{"formula": "magnesium dititanate (MgTi2O5)", "sg": "C2/c", "expt.": "MgTi2O5 (Cmcm): bulk modulus = 167 GPa (single crystal, high-pressure single-crystal X-ray diffraction to 8 GPa)", "xc": "DFT-r2SCAN", "incompressibility [GPa]": 177}
{"formula": "ZnSe2", "sg": "P-421m", "xc": "DFT-r2SCAN", "incompressibility [GPa]": 19}
{"formula": "Sn3SrO4", "sg": "P-62c", "xc": "DFT-r2SCAN", "incompressibility [GPa]": 44}
{"formula": "PdY2Sb2", "sg": "P6_3mc", "xc": "DFT-r2SCAN", "incompressibility [GPa]": 79}
{"formula": "PtZnMgO4", "sg": "Imma", "xc": "DFT-r2SCAN", "incompressibility [GPa]": 162}
{"formula": "Rh2NiYSi2", "sg": "Imma", "xc": "DFT-r2SCAN", "incompressibility [GPa]": 181}
{"formula": "Zn3Mg2SeS4", "sg": "Cm", "xc": "r2SCAN+rVV10", "incompressibility [GPa]": 70}
{"formula": "AlGa2As3", "sg": "I-4m2", "xc": "DFT-r2SCAN", "incompressibility [GPa]": 74}
{"formula": "gamma-tellurium dioxide", "expt.": "TeO2 (tetragonal, P41212): bulk modulus = 43.73 GPa (298 K, adiabatic, Hill average from single-crystal constants, ultrasonic pulse)", "xc": "DFT-r2SCAN", "incompressibility [GPa]": 28}
{"formula": "GaLaOS2", "sg": "Pbcm", "xc": "DFT-r2SCAN", "incompressibility [GPa]": 85}
{"formula": "Co4TaSc3", "sg": "P4/mmm", "xc": "DFT-r2SCAN", "incompressibility [GPa]": 125}
{"formula": "ZnRh2O4", "sg": "Fd-3m", "xc": "r2SCAN+rVV10", "incompressibility [GPa]": 207}
{"formula": "Tm2C2Te", "sg": "C2/m", "xc": "r2SCAN+rVV10", "incompressibility [GPa]": 90}
{"formula": "Gd2CaTe4", "sg": "I-42d", "xc": "DFT-r2SCAN", "incompressibility [GPa]": 44}
{"formula": "CdHg3Te4", "sg": "P-43m", "xc": "r2SCAN+rVV10", "incompressibility [GPa]": 43}
{"formula": "MgHg2ZnSe4", "sg": "I-4", "xc": "r2SCAN+rVV10", "incompressibility [GPa]": 56}
{"formula": "CuRhB", "sg": "Fdd2", "xc": "DFT-r2SCAN", "incompressibility [GPa]": 200}
{"formula": "CdBi2", "sg": "I4122", "xc": "r2SCAN+rVV10", "incompressibility [GPa]": 32}
{"formula": "MgBaGe", "sg": "P4/nmm", "xc": "r2SCAN+rVV10", "incompressibility [GPa]": 37}
{"formula": "Mo2TaTi2", "sg": "R-3m", "xc": "DFT-r2SCAN", "incompressibility [GPa]": 184}
{"formula": "Cd2SeS", "sg": "P3m1", "xc": "DFT-r2SCAN", "incompressibility [GPa]": 55}
{"formula": "V2CuBaO7", "sg": "Pnma", "xc": "r2SCAN+U", "incompressibility [GPa]": 82}
{"formula": "thorium oxytelluride (ThOTe)", "sg": "P4/nmm", "xc": "DFT-r2SCAN", "incompressibility [GPa]": 35}
{"formula": "Na2Au", "sg": "I4/mcm", "xc": "DFT-r2SCAN", "incompressibility [GPa]": 27}
{"formula": "HfAsH", "sg": "P-6m2", "xc": "r2SCAN+rVV10", "incompressibility [GPa]": 148}
{"formula": "In3AsTe6", "sg": "P-1", "xc": "r2SCAN+rVV10", "incompressibility [GPa]": 24}
{"formula": "ZrMnO3", "sg": "R-3", "xc": "r2SCAN+U", "incompressibility [GPa]": 156}
{"formula": "Mo2MgO4", "sg": "Fd-3m", "xc": "r2SCAN+U", "incompressibility [GPa]": 158}
{"formula": "AlSc3O6", "sg": "Cmc2_1", "xc": "DFT-r2SCAN", "incompressibility [GPa]": 176}
{"formula": "InTcTi2", "sg": "P4/mmm", "xc": "DFT-r2SCAN", "incompressibility [GPa]": 147}
{"formula": "AlGaAg2O4", "sg": "P-3m1", "xc": "DFT-r2SCAN", "incompressibility [GPa]": 167}
{"formula": "Ni2Te3O8", "sg": "C2/c", "xc": "r2SCAN+U", "incompressibility [GPa]": 57}